| compound | symmetry | case | experiment | method | volume [Å³ per atom] |
|---|---|---|---|---|---|
| 2H-VTe2 | - | - | VTe2 (C2/m): volume 24.47 Å³/atom (diffraction) | LDA | 23.7 |
| Mg5ZnO6 | No. 164 | under biaxial strain of +0.75% in the (0001) plane | - | GGA-PBEsol | 9.5 |
| Ti2Mo2Ru | No. 139 | - | - | r²SCAN | 15.2 |
| Ti5VNiPd | Pmm2 | - | - | rMS-RPBEl | 15.2 |